Calculated properties

Within r²SCAN+rVV10, OsGa2 (Fddd, No. 70) is found to have a formation energy of -0.2 eV/atom.
Zr2Mo2C3As (P63/mmc) was studied in PBEsol, where its shear modulus equals 152 GPa and its Young's modulus equals 377 GPa.
Within r2SCAN, CaLaInSnO6 (Pc, No. 7) is found to have a volume of 13 Å³/atom.
Within r²SCAN+rVV10, W3TeF16 (P1, No. 1) (nonmagnetic calculation) is found to have a calculated least direct gap of 1.11 eV.
Within r2SCAN, the (113) facet of Y2Pd5Si2 (P4/mmm, No. 123) is found to have a work function of 4.1 eV.
Within r2SCAN, the (10-10) surface of Mn2Cr5SbO12 (P-3m1) is found to have an ionization potential of 4.9 eV.
Within r2SCAN, ScZrW2MoC5 (P63mc, No. 186) is found to have a volume of 11 Å³/atom.
Fe8Ga (R-3) was studied in r2SCAN, where its volume equals 12 Å³/atom.
Within HSE06, Sr6SnO8 (Fm-3m, No. 225) is found to have a magnetic moment of 0.0 μB/atom.
Sb4Se3S3 (P21/m, No. 11) was studied in HSE06, where its calculated band gap equals 1.5 eV. Experiment gives Sb4Se3S3 (alloy, Pnma) a band gap of 1.33 eV (nanostructure, optical absorption).
Within HSE06, as a correction to r²SCAN+rVV10, the (010) surface of GeSi11C12 (Pm) (against: water) is found to have an ionisation energy by HSE06 of 6.22 eV and an electron affinity by HSE06 of 3.17 eV.
Within HSE06, KNa2In(PO4)2 (P-3, No. 147) is found to have a calculated least direct gap of 5.96 eV.
Within r2SCAN, NiGe (Cmcm, No. 63) is found to have a shear modulus of 43 GPa and a Young's modulus of 119 GPa.
Within r2SCAN, Ca3Ga3SbSi2O14 (P321, No. 150) is found to have a binding energy of a hydrogen-like donor of 25.8 meV, an orbital radius of a hydrogen-like donor of 12.8 Å and a static permittivity that screens a point charge of 22.7.
Ti2Mo3CoAl2 (C2/m) was studied in r2SCAN, where its density equals 6.89 g/cm³, its cohesive energy equals 4.90 eV/atom and its states at Fermi level equals 0.641 per eV per atom.
Within r²SCAN+rVV10, Sc6Sb2N5 (P63/mmc) is found to have a density of 5.00 g/cm³, an energy above competing phases of 77 meV/atom, a cohesive energy of 6.05 eV/atom and a states at Fermi level of 0.19 per eV per atom.
Within r2SCAN, Mn2Al3 (P4132, No. 213) is found to have a shear modulus of 62 GPa and a Young's modulus of 149 GPa.
Tm2Hf2O7 (Ama2) was studied in HSE06, where its static dielectric constant equals 22.
Within r2SCAN, Sm2Ti3O9 (P-3c1, No. 165) is found to have a volume of 12 Å³/atom.
hcp Ni (P63/mmc, No. 194) was studied in r2SCAN, where its largest atomic moment equals 0.79 μB, its magnetisation equals 0.80 T, its size of the spin polarisation at Fermi level equals 81 % and its lead of parallel spins over the best other order equals 39 meV per magnetic atom. Experimentally, Ni (Fm-3m) has an ordered moment of 0.62 μB (for Ni, neutron scattering) and a saturation magnetisation of 0.6 T (99% purity).
The (11-20) surface of LiCuZnTe2 (R3m) was studied in r2SCAN, where its surface energy equals 0.3 J/m2.
Within r²SCAN+U, Y7AlW8O32 (Fmm2) is found to have a bulk modulus of 159 GPa.
Bi2O3 (Ia-3) was studied in r²SCAN+rVV10, where its volume equals 17 Å³/atom. In experiments on Bi2O3 (P-421c), the volume is 16.88 Å³/atom (diffraction).
Within r²SCAN+rVV10, Mg4Ga6Se13 (I-43m, No. 217) is found to have a hole mass in the lightest direction of 2.52 mₑ, a hole mass in the heaviest direction of 2.52 mₑ, a distance from the holes' edge to the other spin's of 0.00 eV and a holes' distance to the next band at their edge of 0.00 eV.